DFT results

DFT-r2SCAN run on Mn3As2 in Ibam finished: formation energy per atom = -0.43 eV/atom
r²SCAN+D4 run on triclinic I2O6Pt in P-1 finished: formation energy per atom = -0.27 eV/atom
DFT-r2SCAN run on hexagonal ErInPt2 in P6_3/mmc finished: formation energy per atom = -1.10 eV/atom
DFT-PBEsol run on monoclinic Cl6Mo3S2 in Cm finished: formation energy per atom = -0.98 eV/atom
r²SCAN+rVV10 run on CrTc2O8 in C2/m finished: formation energy per atom = -1.66 eV/atom
r²SCAN+rVV10 run on monoclinic BiCaI3 in C2/m finished: formation energy per atom = -1.22 eV/atom
r²SCAN+U run on orthorhombic CoMnO2 in Pmn2_1 finished: formation energy per atom = -1.56 eV/atom
DFT-r2SCAN run on rhombohedral Pb2Rh3Sr2 in R-3m finished: formation energy per atom = -0.06 eV/atom
r²SCAN+U run on orthorhombic MnO3Ru in Pnma finished: formation energy per atom = -1.54 eV/atom
rev-vdW-DF2 run on TlLuHgSe3 in P-1 finished: formation energy per atom = -0.93 eV/atom
DFT-r2SCAN run on Y2RuAl3 in R-3m finished: formation energy per atom = -0.61 eV/atom
DFT-r2SCAN run on hexagonal GaLiSn in P6_3mc finished: formation energy per atom = -0.27 eV/atom
r²SCAN+D4 run on orthorhombic Ag5BiSe4 in Cmc2_1 finished: formation energy per atom = -0.18 eV/atom
r²SCAN+rVV10 run on monoclinic HfI6In2 in P2_1/c finished: formation energy per atom = -0.82 eV/atom
DFT-PBE run on rock-salt EuO finished: formation energy per atom = -2.79 eV/atom [lab value: formation enthalpy = -592 kJ/mol (298 K)]
r²SCAN+U+rVV10 run on monoclinic FeH3O3 in Pc finished: formation energy per atom = -1.30 eV/atom [lab value: FeH3O3 (phase not stated): formation enthalpy = -823 kJ/mol (298 K)]
DFT-r2SCAN run on trigonal C6S2Y3 in P-3m1 finished: formation energy per atom = -0.79 eV/atom
DFT-r2SCAN run on Ti3VC2Sb2 in P3m1 finished: formation energy per atom = -0.68 eV/atom
DFT-r2SCAN run on MoMn4B5 in Cmcm finished: formation energy per atom = -0.44 eV/atom
DFT-r2SCAN run on tetragonal SeSiTh in I4/mmm finished: formation energy per atom = -1.35 eV/atom
r²SCAN+rVV10 run on monoclinic Cl6Na3Pb in P2_1/c finished: formation energy per atom = -1.68 eV/atom
r²SCAN+rVV10 run on defect pyrochlore NaO3Ta finished: formation energy per atom = -2.81 eV/atom [lab value: NaO3Ta (orthorhombic perovskite, Pnma): formation enthalpy = -1378 kJ/mol (powder, 298 K, oxide melt solution calorimetry with thermochemical cycle)]
r²SCAN+U run on NbV3O4 in P2 finished: formation energy per atom = -1.95 eV/atom
r²SCAN+rVV10 run on orthorhombic FGeN in Iba2 finished: formation energy per atom = -1.21 eV/atom
DFT-r2SCAN run on orthorhombic AlB4Ta4 in Immm, treated as non-magnetic finished: formation energy per atom = -0.67 eV/atom
r²SCAN+rVV10 run on RbAlSb2 in P21 finished: formation energy per atom = -0.42 eV/atom
r²SCAN+rVV10 run on Rb4CaBr6 in R-3c finished: formation energy per atom = -2.10 eV/atom
DFT-HSE06 run on TlLuS2 in P63/mmc finished: formation energy per atom = -1.60 eV/atom
DFT-r2SCAN run on Na2Mn2SbAs in P4mm finished: formation energy per atom = -0.59 eV/atom
DFT-PBE run on cubic CuGaNiSc in F-43m finished: formation energy per atom = -0.46 eV/atom
DFT-r2SCAN run on MnPbAs in P4/nmm finished: formation energy per atom = -0.19 eV/atom
DFT-r2SCAN run on orthorhombic CoHfP in Pnma finished: formation energy per atom = -1.10 eV/atom